Computed values

## smithsonite (ZnCO₃) (R-3c)
MACE-MPA-0 (machine-learned potential) results
volume: 9.9 Å³/atom
experiment: volume = 9.39 Å³/atom (diffraction)

## Zr₂N (zirconium nitride) (P-3m1)
HSE results
volume: 16.3 Å³/atom

## PdSn2 (Fm-3m), +3% uniaxial strain along [001]
MS0 results
volume: 22.3 Å³/atom
experiment: unstrained PdSn2 (I41/acd): volume = 21.37 Å³/atom (diffraction)

## LuCoIrGe2 (I-4m2), +1.5% biaxial strain in the (001) plane
rMS-RPBEl results
volume: 16.4 Å³/atom